{"formula": "GeS₂", "sg": "I-42d", "case": "+2.4% equibiaxial strain in (110), other strain components zero", "xc": "rev-vdW-DF2", "remark": "doubtful: it relaxed to a cell whose proportions differ from the given one's by over 8%", "strain energy per atom [meV atom⁻¹]": 5.886, "mean in-plane stress (negative in compression) [GPa]": 1.592}
{"formula": "NbMo₃V₈", "sg": "P-4m2", "xc": "DFT (PBEsol)", "bulk modulus B0 [GPa]": 222}
{"formula": "Ga₄CN₂O", "sg": "I-42m", "xc": "DFT (PBEsol)", "formation enthalpy [eV per atom]": -0.60}
{"formula": "Pd", "sg": "Fm-3m", "measured": "C44 71.73 GPa (single crystal, 300 K), Poisson's ratio 0.372, longitudinal speed of sound 4.599 km/s (298 K, quasi-isotropic), transverse speed of sound 1900 m/s, or 1.9 km/s (fcc), Debye temperature 275 K (from elastic constants, elastic constants extrapolated to 0 K)", "xc": "DFT (PBEsol)", "stiffness matrix element C44 [GPa]": 77.11, "Hill-averaged Poisson ratio": 0.379, "longitudinal acoustic velocity (polycrystalline average) [km/s]": 4.782, "transverse sound velocity vt of the polycrystalline aggregate [km/s]": 2.108, "θD from elastic constants [K]": 289.6}